2H-WS$_2$, -0.75% uniaxial strain along [11-20]
functional: GFN1-xTB (tight binding)
remark: doubtful: it relaxed to a cell whose proportions differ from the given one's by over 8%; without LO-TO splitting
highest zone-center phonon frequency: 452 cm-1
experimental value: WS2 (P63/mmc): highest zone-centre phonon 438 cm⁻¹ (at 300 K, by infrared reflectance, on a pressed pellet)

Y$_6$PbSn (space group P4/mmm)
functional: SevenNet-l3i5 (machine-learned potential)
remark: without LO-TO splitting
highest zone-center phonon frequency: 137 cm-1

TiCo (space group Pm-3m), +0.75% biaxial strain in the (001) plane
functional: MEAM (force field)
remark: without LO-TO splitting
highest zone-center phonon frequency: 305 cm-1

CsKBr2 (space group P-3m1)
functional: GGA-PBEsol
remark: without LO-TO splitting
highest zone-center phonon frequency: 123 cm-1